Heusler FeCo<sub>2</sub>Si by DFT (r2SCAN) -> density of states within about 0.4 eV of the Fermi level 0.299 states/eV per atom, spin polarisation near the Fermi level -4.55 %, largest spin moment on one atom 3.132 μB, orbital moment of the most magnetic element 0.035 μB [experiment: ordered moment 2.6 μB (L2_1 full Heusler, for Fe, 300 K, XMCD at L2)]
CsGdSeS [No. 10], 1/1 superlattice by DFT (r2SCAN) (remark: doubtful) -> mean electron effective mass 0.45 electron masses
Ti<sub>6</sub>WIr<sub>5</sub> [No. 65] by hybrid DFT (HSE06) -> calculated band gap 0.0 eV
MnIrPt<sub>2</sub> [No. 123] by hybrid DFT (HSE06) (remark: not the ground state) -> net magnetic moment 1.1 μB per atom
Ni2SnTe2, sheet, two layers, turned 180°, Te over Te by DFT (LDA) -> density of states within about 0.2 eV of the Fermi level 0.639 states/eV per atom, binding energy of the two layers 0.255 J/m²
Zr<sub>3</sub>Ta<sub>3</sub>Al<sub>2</sub> [No. 155] by DFT (r2SCAN) -> density 9.432 g/cm³, mean distance to the nearest neighbour 2.739 Å, lattice constant a 7.552 Å, lattice constant c 9.308 Å, mean distance from Al to its 12 nearest neighbours 2.992 Å
ZrScCu<sub>4</sub>Ag<sub>6</sub> [No. 25], 1/1 superlattice by DFT-PBEsol -> formation energy -0.1 eV per atom
YGaGe<sub>2</sub> [No. 123] by SevenNet-0 (machine-learned potential) -> elastic constant C11 57.49 GPa, elastic constant C12 62.98 GPa, elastic constant C13 61.71 GPa, elastic constant C33 75.92 GPa, elastic constant C44 20.83 GPa